[MACE-MPA-0 (machine-learned potential)] ZrHfO4 [No. 123] (remark: without LO-TO splitting): ω_max(Γ) = 662 cm-1
[DFT-LDA] Li2NaBi [No. 225] (remark: without LO-TO splitting): ω_max(Γ) = 292 cm-1
[r2SCAN meta-GGA] K4CdP2 [No. 166], +1.6% uniaxial strain along [11-20], other dimensions held (remark: without LO-TO splitting): ω_max(Γ) = 343 cm-1 [observed: unstrained K4CdP2 (R-3m): highest zone-centre phonon 355 cm⁻¹ (powder, far-infrared absorption)]
[r2SCAN meta-GGA] BaZnF4 (barium zinc fluoride) [No. 36], -0.5% uniaxial strain along [100] (remark: without LO-TO splitting): ω_max(Γ) = 482 cm-1
[SevenNet-0 (machine-learned potential)] Sn2PbSi [R3m] (remark: doubtful: it relaxed to a cell whose proportions differ from the given one's by over 8%; without LO-TO splitting): ω_max(Γ) = 324 cm-1
[GGA-PBEsol] baddeleyite-type titanium dioxide (remark: without LO-TO splitting): ω_max(Γ) = 779 cm-1 [observed: TiO2 (rutile, P42/mnm): highest zone-centre phonon 826 cm⁻¹ (single crystal, B2g mode)]
[PET-OMat-S (machine-learned potential)] Fe4Co5Ni [No. 123] (remark: without LO-TO splitting): ω_max(Γ) = 280 cm-1
[SevenNet-l3i5 (machine-learned potential)] CdGePBi [No. 160] (remark: without LO-TO splitting): ω_max(Γ) = 362 cm-1